First-principles data

crystal  space group  theory  volume [Å³ per atom]  observed
Ca2PbF6  I4/mmm  r2SCAN+rVV10  14.5  -
germanium arsenide  C2/m  r2SCAN meta-GGA  27.2  -
Ba4Al6O12Te  I-43m  r2SCAN meta-GGA  19.3  -
LiCu4Cd10Ga5S20  I-4  r2SCAN meta-GGA  21.9  -
Ba2Cu2ThS5  C2/m  r2SCAN meta-GGA  24.0  volume = 23.49 Å³/atom (100 K, diffraction)
L12 ScPt3  Pm-3m  r2SCAN meta-GGA  15.7  volume = 15.50 Å³/atom (diffraction)
PbSc11Ga4O24  P1  HSE06 hybrid DFT  11.6  -
ditantalum boride  I4/mcm  r2SCAN meta-GGA  13.6  volume = 13.56 Å³/atom (diffraction)
ordered CuW0.5Mo0.5O4  C2/m  r2SCAN meta-GGA  13.3  -
Cs2Na10Pt13Cu10  C2/m  r2SCAN meta-GGA  19.2  -
Sr3Y2Ge3O12  Ia-3d  HSE06 hybrid DFT  14.1  -
Rb16PbTi15O40  Cm  r2SCAN+U  16.9  -